First-principles data

With r2SCAN+rVV10, we obtain for V₃Rh₇ (C2/m, #12) a DOS near EF (about ±0.2 eV) of 0.747 states/eV per atom. With DFT (PBEsol), we obtain for Zr_{Hf} (site 2 of 3) in Hf₃Ti₄C₂N₅ (R3m, #160) (16.7% Zr) a DOS near EF (about ±0.4 eV) of 0.328 states/eV per atom. With hybrid DFT (HSE06), we obtain for Se_{P} (site 3 of 3) in Al₇N₄P₃ (Cm, #8) (1 in 6) (remark: doubtful: it includes the strain energy of another functional's geometry) a substitutional energy of 0.6 eV. With DFT (r2SCAN), we obtain for a neutral Ti vacancy (next to 5 Ge, 2 Nb, 5 Si and 2 Ti) in Ti3NbGe5Si3 (P2) (36-atom cell, from the pure elements) a formation enthalpy of 3.8 eV. With SOGGA, we obtain for Si_{Ga} in Pt₂AgGa (P4/mmm, #123) (1 in 8) (remark: doubtful: it includes the strain energy of another functional's geometry) a substitutional energy of -0.2 eV. With DFT (r2SCAN), we obtain for RbVBr₃ (P6₃/mmc, #194) an a of 7.454 Å and a c-axis length of 6.451 Å. Measurements on RbVBr3 (P63/mmc) find a = 7.408, c = 6.28 Å (diffraction). With hybrid DFT (HSE06), we obtain for ordered Sc₂Te₀.₂₅Se₀.₇₅ (Amm2, #38) a DOS near EF (about ±0.4 eV) of 0.611 states/eV per atom and an energy of mixing ΔE_mix (reference states: Sc₂Te and Sc₂Se, both in space group I4/mmm) of 15.29 meV atom⁻¹. With PBEsol+DMFT, we obtain for VPd₃ (Pm3̄m, #221) a largest long-lived d-shell local moment in the paramagnetic state of 1.725 Bohr magnetons and a maximum short-time (τ = 0) d-shell moment of 2.442 Bohr magnetons. With hybrid DFT (HSE06), we obtain for the (110) surface of YZrZn2 (Fm-3m) (4.8 Å film) a calculated Eg of 0.0 eV. Calculations on Mn_{Mg} in MgSn₂ (R32, #155) (1 in 8) with DFT-LDA yield a spin polarization around the Fermi energy of -3.33 %, a cell spin magnetic moment of 3.765 Bohr magnetons and a largest single-site spin moment (m_max) of 4.031 Bohr magnetons. With SevenNet-l3i5 (machine-learned potential), we obtain for the (110) Ti₄Fe₅Al surface (P4/mmm, #123) (4.1 Å film) a surface energy per unit area of 1.9 J m⁻². With SevenNet-0 (machine-learned potential), we obtain for gadolinium pyrogermanate (C2/m, #12) an enthalpy of formation of -2.6 eV per atom. Calculations on the (010) ordered Mg₀.₄Cd₀.₄Hg₀.₂S surface (Cm, #8) (6.1 Å film) with DFT (PBEsol) yield an electron affinity χ of 3.9 eV. Calculations on neutral Moᵢ in Mo₃N₂ (C2/c, #15) (30-atom cell, Mo-rich) with optPBE-vdW (remark: doubtful: it includes the strain energy of another functional's geometry) yield a formation enthalpy of 6.8 eV. Calculations on Mn_{Fe} in VFeF₆ (R3̄, #148) (1 in 4) with HLE16 yield a cell spin magnetic moment of 13 Bohr magnetons and a largest single-site spin moment (m_max) of 4.727 Bohr magnetons. Calculations on the (100) surface of CaZnAs (C2/m) (9.8 Å film) with r2SCAN+SOC (remark: doubtful: it includes the strain energy of another functional's geometry) yield a surface energy per unit area of 1.0 J m⁻². Calculations on neutral Hᵢ in Ti₅In₂ (C2/m, #12) (28-atom cell) with DFT (r2SCAN) yield a maximum change in position of a host atom of 0.050 Å. With HSEsol, we obtain for neutral Nᵢ in Pt₄Cu₃Sn (I4/mmm, #139) (32-atom cell) a DOS near EF (about ±0.4 eV) of 0.277 states/eV per atom. With r2SCAN+SOC, we obtain for the (110) LaRhGe surface (I4₁md, #109) (7.6 Å film) a DOS near EF (about ±0.2 eV) of 0.625 states/eV per atom. Calculations on Si_{Sb} (site 2 of 3) in ordered InAs₀.₄Sb₀.₆ (Cm, #8) (1 in 9) with hybrid DFT (HSE06) yield a calculated energy gap between occupied and unoccupied states of 0.000 eV. Calculations on the (101̄0) Hf₃PtAl₃Ge₂ surface (P6̄2m, #189) (17.6 Å film) with HSE12s yield a calculated Eg of 0.0 eV. With DFT (r2SCAN), we obtain for Ni_{Co} in TlCoB₂O₆ (R3̄, #148) (1 in 4) (remark: doubtful: the cells may be in different spin or electronic states, so their differences needn't come from the stated change) an a of 4.768 Å, a c-axis length of 15.24 Å and a relative variation of the volume per atom of 4.740 %. With DFT-LDA, we obtain for the (110) surface of Mo5Ag (C2/m) (7.7 Å film) a WF of 4.3 eV. Calculations on neutral Sc_{Al} (site 2 of 2) in ordered Sc₀.₂In₀.₄Al₀.₄N (Cm, #8) (30-atom cell) with RS-DDH yield a calculated maximum gap around the Fermi energy of 3.073 eV and a calculated energy gap between occupied and unoccupied states of 3.073 eV. With hybrid DFT (HSE06), we obtain for the (010) ordered Hg₀.₇₅Zn₀.₂₅S surface (Cm, #8) (4.0 Å film) an electron affinity χ of 3.8 eV. Calculations on BiSbV₂O₈ (Pnc2, #30) with hybrid DFT (HSE06) (remark: doubtful: the cell and its end members may not have kept one structure) yield an energy of mixing ΔE_mix (reference states: BiVO₄ and SbVO₄, both in space group Pbcn) of -2.713 meV atom⁻¹. With DFT (r2SCAN), we obtain for As substituting for Se in Sc2SSe2 (Immm) (4.17% As) (remark: doubtful: the k-mesh, or the interpolation on it, may be too coarse) an average distance from the impurity site to the 4 nearest atoms of 2.682 Å. With HISS, we obtain for Hf₃VN₄ (R3̄m, #166) a DOS near EF (about ±0.4 eV) of 0.286 states/eV per atom. With DFT (PBEsol), we obtain for the (001) surface of TaNiGe (Pnma) (7.1 Å film) a WF of 4.4 eV. Calculations on the (100) Rb₂MgClBr₃ surface (Immm, #71) (7.5 Å film) with PET-OMAD-S (machine-learned potential) yield a surface energy per unit area of 0.2 J m⁻². Calculations on Sb_{Ge} (next to 1 Ge and 3 Si) in ordered Ge₁.₅Si₃.₅C (P3m1, #156) (1 in 12) with r2SCAN+SOC yield a DOS near EF (about ±0.4 eV) of 0.119 states/eV per atom. Calculations on the (001) ScBi₃S₆ surface (P2₁/m, #11) (11.0 Å film) with BLYP yield an electron affinity χ of 3.4 eV.